As measured, BiOF (E0_1 type, P4/nmm) has a density of 9.1 g/cm³. When BiOF (bismuth oxyfluoride) [Pnma] is calculated with r²SCAN+D4, the crystallographic density Dx is 9.40 g/cc and the E_hull (compound itself excluded from the hull) is 12 meV atom⁻¹. When Al₇ZnAs₈ [F-43m] is calculated with r2SCAN, the magnetic moment is 0.00 μB per atom. As measured, MgF2 (Pa-3) has a bulk modulus of 123 GPa (PdF2 type). We ran r2SCAN on MgF2 [Pa-3] and found that its incompressibility is 116 GPa. When TaWGe [P-62m] is calculated with r2SCAN, the V/N is 15.9 A^3/atom. When Al₃ReLu₂ [P6₃/mmc] is calculated with r2SCAN, the V/N is 18.6 A^3/atom. We ran r²SCAN+rVV10 on Bi₅PtSr₈ [I-4] and found that its formation energy is -1.03 eV atom⁻¹. When the (100) surface of half-Heusler MgCuSb [F-43m] is calculated with r2SCAN, the surface energy γ is 0.89 J m-2. When Fr2CaAt4 [I4/mmm] is calculated with HSE06, the calculated Eg^dir is 3.79 eV. In experiments on V2O3 (Ia-3), the ordered moment is 0.71 μB (cubic bixbyite, for V, 4 K, neutron powder diffraction). When bixbyite-type vanadium sesquioxide is calculated with r2SCAN (remark: the magnetic order is undecided), the highest magnetic moment on any atom is 1.65 μB, the magnetisation μ0M is 0.91 T, the abs((N_↑ − N_↓)/(N_↑ + N_↓)) at EF is 100 % and the energy change from FM to the most stable non-FM ordering is 3 meV per magnetic atom. When a (1 0 0)-oriented Bi₂PtPdSb₂ surface [P2₁] is calculated with r2SCAN, the surface energy γ is 0.54 J m-2. When CaTaN2 [R-3m] is calculated with r²SCAN+rVV10, the calculated energy gap is 0.00 eV. When Fe2(SeO3)2(SeO4) [P-1] is calculated with r²SCAN+U, the crystallographic density Dx is 4.02 g/cc and the E_hull (compound itself excluded from the hull) is -3 meV atom⁻¹. Measurements on TiO2 (phase not stated) find a cohesive energy of 435 kcal/mol. Measurements on TiO2 (rutile, P42/mnm) find a density of 4.28 g/cm³. We ran r2SCAN on TiO₂ (titanium dioxide) [P-1] and found that its crystallographic density Dx is 3.83 g/cc, its E_hull (compound itself excluded from the hull) is 84 meV atom⁻¹ and its cohesive energy Ec is 6.70 eV atom⁻¹. When Sn₅Fe₉ [P-6m2] is calculated with r2SCAN, the formation energy is 0.08 eV atom⁻¹. We ran r2SCAN on a (11-26)-oriented PdFe₃Zr₂ surface [R-3m] and found that its surface energy γ is 2.27 J m-2. When PdTa₂B [Cmcm] is calculated with PBEsol, the incompressibility is 256 GPa.